Relaxed structures from a DFT study of interstitial Si in Al2O3 (R-3c)

They can include metastable forms and reference structures, such as a clean host or a free molecule. Learned potentials proposed many of the starting structures, and made any amorphous part.

A periodic cell (Al32O48Si, charge -3, net moment 1 μB), relaxed in DD-RSH-CAM with forces of up to 0.22 eV/Å left:
81
Lattice="-4.7595 -8.2436 0 -9.5189 0 0 -4.7595 -2.7479 -8.6638" pbc="T T T"
Al -9.499 -8.199 -8.554
Al -14.272 -8.211 -8.472
Al -7.11 -4.067 -8.416
Al -11.978 -4.198 -8.103
O -10.705 -5.51 -7.772
O -8.588 -9.506 -7.697
O -13.56 -6.788 -7.652
O -13.756 -4.03 -7.733
O -11.086 -2.626 -7.665
O -13.353 -9.562 -7.595
O -15.889 -8.284 -7.62
O -11.172 -8.318 -7.616
O -8.684 -6.743 -7.646
O -6.216 -5.458 -7.605
O -8.702 -4.153 -7.593
O -6.454 -2.548 -7.569
Al -11.836 -6.823 -6.91
Al -7.074 -6.772 -6.761
Al -9.476 -2.729 -6.739
Al -4.821 -2.593 -6.739
Al -16.548 -9.378 -6.367
Al -9.395 -5.493 -6.413
O -12.357 -5.212 -6.424
Al -11.962 -9.523 -6.249
Al -14.145 -5.391 -6.008
O -14.865 -9.66 -5.463
O -7.893 -7.974 -5.467
O -10.497 -6.743 -5.458
O -10.029 -4.073 -5.46
O -10.371 -9.562 -5.437
O -12.659 -8.024 -5.391
O -15.199 -6.864 -5.419
O -7.837 -5.568 -5.448
O -5.629 -3.996 -5.395
O -8.044 -2.683 -5.406
Si -12.586 -2.731 -5.167
Al -11.653 -4.669 -4.878
Al -9.544 -8.178 -4.601
Al -7.204 -4.09 -4.582
Al -14.299 -8.249 -4.51
O -13.18 -5.62 -4.442
Al -7.152 -6.84 -4.129
Al -9.551 -2.726 -4.071
Al -12.035 -6.966 -3.957
Al -4.876 -2.747 -3.916
O -6.274 -8.236 -3.292
O -8.809 -6.912 -3.288
O -11.118 -5.39 -3.262
O -6.399 -5.384 -3.263
O -8.59 -4.116 -3.251
O -11.008 -8.212 -3.225
O -6.504 -2.834 -3.194
O -8.788 -1.312 -3.203
O -4.077 -1.122 -3.21
O -13.603 -7.227 -3.053
O -11.054 -2.754 -3.069
O -4.032 -3.872 -2.821
Al -4.636 -5.516 -2.669
Al -9.515 -5.459 -2.408
Al -2.395 -1.317 -2.402
Al -7.163 -1.362 -2.276
Al -11.916 -4.021 -2.001
Al -9.52 -8.206 -1.935
Al -7.123 -4.118 -1.903
Al -14.292 -8.267 -1.801
O -12.782 -5.513 -1.178
O -5.63 -1.357 -1.176
O -12.612 -8.374 -1.058
O -7.871 -8.28 -1.093
O -5.516 -6.765 -1.064
O -10.246 -6.729 -1.104
O -8.068 -5.491 -1.114
O -10.254 -4.22 -1.097
O -10.484 -1.319 -1.053
O -5.559 -4.248 -1.02
O -7.869 -2.638 -0.999
O -3.058 -2.535 -1.046
Al -4.73 -2.724 -0.404
Al -11.916 -6.894 -0.291
Al -7.13 -6.836 -0.238
Al -9.555 -2.719 -0.179

A periodic cell (Al32O48Si, charge -4), relaxed in HSE06 with forces of up to 0.33 eV/Å left:
81
Lattice="-4.7595 -8.2436 0 -9.5189 0 0 -4.7595 -2.7479 -8.6638" pbc="T T T"
Al -9.501 -8.194 -8.553
Al -7.108 -4.04 -8.558
Al -14.273 -8.204 -8.447
Al -11.956 -4.209 -8.099
O -10.705 -5.54 -7.77
O -8.593 -9.5 -7.695
O -8.674 -6.755 -7.654
O -13.727 -4.057 -7.675
O -11.078 -2.625 -7.667
O -13.353 -9.538 -7.562
O -15.896 -8.28 -7.609
O -11.155 -8.315 -7.607
O -13.554 -6.775 -7.625
O -6.228 -5.443 -7.613
O -8.696 -4.164 -7.615
O -6.435 -2.54 -7.56
Al -11.832 -6.837 -6.879
Al -7.063 -6.756 -6.77
Al -9.469 -2.736 -6.758
Al -4.782 -2.595 -6.718
Al -9.394 -5.501 -6.42
O -12.311 -5.221 -6.386
Al -11.945 -9.544 -6.256
Al -16.559 -9.368 -6.345
Al -14.126 -5.363 -6.034
O -14.842 -9.662 -5.478
O -7.923 -7.958 -5.465
O -10.474 -6.751 -5.453
O -10.015 -4.073 -5.461
O -10.374 -9.566 -5.406
O -12.645 -8.011 -5.404
O -15.196 -6.862 -5.426
O -7.835 -5.563 -5.448
O -5.619 -3.985 -5.38
O -8.025 -2.698 -5.401
Si -12.577 -2.681 -5.117
Al -11.657 -4.607 -4.843
Al -9.59 -8.151 -4.563
Al -7.183 -4.104 -4.57
Al -14.287 -8.246 -4.527
O -13.208 -5.595 -4.423
Al -7.167 -6.835 -4.13
Al -9.48 -2.751 -4.095
Al -12.061 -6.939 -3.94
Al -4.891 -2.726 -3.93
O -6.308 -8.278 -3.33
O -8.81 -6.888 -3.272
O -11.127 -5.41 -3.253
O -6.398 -5.39 -3.265
O -11.056 -8.177 -3.205
O -8.562 -4.138 -3.248
O -6.51 -2.826 -3.184
O -8.772 -1.309 -3.233
O -4.232 -1.059 -3.165
O -13.643 -7.232 -3.062
Al -2.516 -1.555 -3.081
O -10.874 -2.885 -3.005
O -4.035 -3.86 -2.816
Al -4.652 -5.514 -2.648
Al -9.518 -5.452 -2.388
Al -7.17 -1.335 -2.269
Al -11.901 -4.028 -1.952
Al -7.13 -4.108 -1.894
Al -14.35 -8.298 -1.818
Al -9.495 -8.19 -1.848
O -12.779 -5.515 -1.173
O -12.645 -8.366 -1.052
O -5.523 -6.75 -1.084
O -10.253 -6.72 -1.078
O -8.066 -5.476 -1.093
O -10.247 -4.247 -1.054
O -3.066 -2.542 -1.095
O -5.663 -1.345 -1.129
O -7.909 -8.218 -1.008
O -5.557 -4.25 -1.03
O -7.87 -2.644 -0.993
O -10.416 -1.338 -1.01
Al -4.709 -2.717 -0.405
Al -11.923 -6.905 -0.278
Al -7.125 -6.826 -0.225
Al -9.563 -2.704 -0.172

A periodic cell (Al32O48Si, charge -4), relaxed in DD-RSH-CAM with forces of up to 0.20 eV/Å left:
81
Lattice="-4.7595 -8.2436 0 -9.5189 0 0 -4.7595 -2.7479 -8.6638" pbc="T T T"
Al -9.498 -8.191 -8.561
Al -7.115 -4.041 -8.57
Al -14.273 -8.204 -8.449
Al -11.966 -4.215 -8.067
O -10.701 -5.519 -7.768
O -8.589 -9.495 -7.704
O -8.676 -6.745 -7.657
O -13.727 -4.063 -7.658
O -11.084 -2.629 -7.667
O -13.351 -9.539 -7.555
O -15.893 -8.285 -7.597
O -11.161 -8.312 -7.616
O -13.549 -6.78 -7.64
O -6.242 -5.449 -7.636
O -8.695 -4.163 -7.617
O -6.438 -2.535 -7.556
Al -11.826 -6.84 -6.888
Al -7.063 -6.748 -6.775
Al -9.47 -2.738 -6.758
Al -4.793 -2.586 -6.732
Al -9.386 -5.497 -6.426
O -12.316 -5.248 -6.377
Al -11.949 -9.54 -6.25
Al -16.562 -9.359 -6.336
Al -14.11 -5.36 -5.991
O -14.841 -9.671 -5.474
O -7.915 -7.951 -5.466
O -10.47 -6.748 -5.47
O -7.832 -5.562 -5.452
O -10.015 -4.077 -5.468
O -10.377 -9.552 -5.421
O -12.65 -8.013 -5.391
O -15.192 -6.855 -5.426
O -5.623 -4 -5.367
O -8.029 -2.7 -5.398
Si -12.586 -2.694 -5.131
Al -11.639 -4.636 -4.85
Al -9.599 -8.144 -4.571
Al -7.186 -4.108 -4.572
Al -14.293 -8.255 -4.528
O -13.188 -5.607 -4.411
Al -7.168 -6.833 -4.138
Al -9.473 -2.75 -4.082
Al -12.072 -6.952 -3.929
Al -4.892 -2.74 -3.906
O -6.312 -8.282 -3.346
O -8.807 -6.887 -3.278
O -11.118 -5.411 -3.254
O -6.399 -5.393 -3.263
O -11.06 -8.177 -3.206
O -8.555 -4.136 -3.246
O -6.508 -2.829 -3.175
O -8.772 -1.31 -3.226
O -4.228 -1.046 -3.177
O -13.661 -7.237 -3.063
Al -2.519 -1.553 -3.118
O -10.88 -2.872 -3.005
O -4.034 -3.88 -2.819
Al -4.652 -5.52 -2.66
Al -9.514 -5.455 -2.389
Al -7.168 -1.336 -2.258
Al -11.899 -4.026 -1.954
Al -9.485 -8.189 -1.85
Al -7.127 -4.102 -1.882
Al -14.346 -8.296 -1.807
O -12.779 -5.517 -1.177
O -12.644 -8.36 -1.059
O -10.252 -6.722 -1.077
O -5.523 -6.75 -1.08
O -8.066 -5.474 -1.096
O -10.247 -4.251 -1.059
O -3.073 -2.53 -1.115
O -5.652 -1.341 -1.146
O -7.91 -8.211 -0.998
O -5.558 -4.237 -1.016
O -7.869 -2.633 -0.984
O -10.409 -1.33 -0.993
Al -4.714 -2.705 -0.405
Al -11.926 -6.908 -0.282
Al -7.126 -6.824 -0.22
Al -9.566 -2.703 -0.159

A periodic cell (Al32O48Si, charge -2), relaxed in r2SCAN with forces of up to 0.40 eV/Å left:
81
Lattice="-4.7595 -8.2436 0 -9.5189 0 0 -4.7595 -2.7479 -8.6638" pbc="T T T"
Al -7.169 -4.1 -8.457
Al -14.264 -8.186 -8.444
Al -9.544 -8.172 -8.436
Al -11.961 -4.034 -8.131
O -8.649 -9.536 -7.75
O -15.751 -10.686 -7.74
O -13.807 -4.167 -7.733
O -13.354 -9.563 -7.591
O -11.195 -8.324 -7.597
O -15.902 -8.186 -7.624
O -13.55 -6.707 -7.563
O -8.784 -6.717 -7.589
O -10.941 -5.564 -7.615
O -6.271 -5.465 -7.608
O -8.8 -4.207 -7.585
O -6.495 -2.597 -7.604
Al -4.855 -2.569 -6.831
Al -11.912 -6.877 -6.703
Al -7.153 -6.75 -6.739
Al -9.48 -2.724 -6.725
Al -11.949 -9.593 -6.254
Al -16.374 -9.275 -6.305
Al -9.488 -5.501 -6.283
Al -14.282 -5.425 -6.255
O -12.059 -3.991 -6.342
O -10.358 -9.622 -5.459
O -14.804 -9.644 -5.438
O -12.619 -8.168 -5.377
O -7.879 -7.988 -5.447
O -15.201 -6.855 -5.411
O -10.443 -6.842 -5.399
O -7.869 -5.58 -5.413
O -5.603 -4.096 -5.354
Si -12.63 -2.67 -5.407
O -8.019 -2.728 -5.404
O -12.735 -5.846 -5.256
O -9.992 -4.05 -5.292
Al -11.674 -4.457 -4.663
Al -9.517 -8.277 -4.592
Al -14.249 -8.193 -4.528
Al -7.197 -4.117 -4.546
Al -7.15 -6.848 -4.097
Al -11.923 -6.977 -4.034
Al -4.821 -2.938 -4.009
Al -9.504 -2.717 -4.041
O -6.234 -8.248 -3.283
O -8.797 -6.974 -3.254
O -4.051 -1.261 -3.269
O -10.98 -8.266 -3.208
O -13.564 -7.025 -3.174
O -11.164 -5.445 -3.23
O -6.446 -5.404 -3.204
O -8.581 -4.119 -3.203
O -6.45 -2.862 -3.2
O -8.773 -1.25 -3.194
O -3.927 -4.188 -3.057
O -11.031 -2.86 -3.065
Al -9.515 -5.494 -2.391
Al -4.802 -5.546 -2.354
Al -2.393 -1.385 -2.443
Al -7.141 -1.384 -2.285
Al -14.288 -8.261 -1.889
Al -9.538 -8.235 -1.929
Al -11.936 -4.096 -1.949
Al -7.158 -4.11 -1.896
O -12.634 -8.355 -1.051
O -7.899 -8.327 -1.097
O -5.541 -6.763 -1.105
O -10.249 -6.71 -1.125
O -12.813 -5.477 -1.081
O -8.073 -5.482 -1.071
O -10.252 -4.228 -1.073
O -7.892 -2.645 -1.058
O -3.146 -2.61 -1.079
O -5.673 -1.366 -1.087
O -10.508 -1.332 -1.097
O -5.531 -4.242 -1.041
Al -11.917 -6.845 -0.268
Al -9.56 -2.708 -0.273
Al -4.802 -2.72 -0.257
Al -7.165 -6.852 -0.239
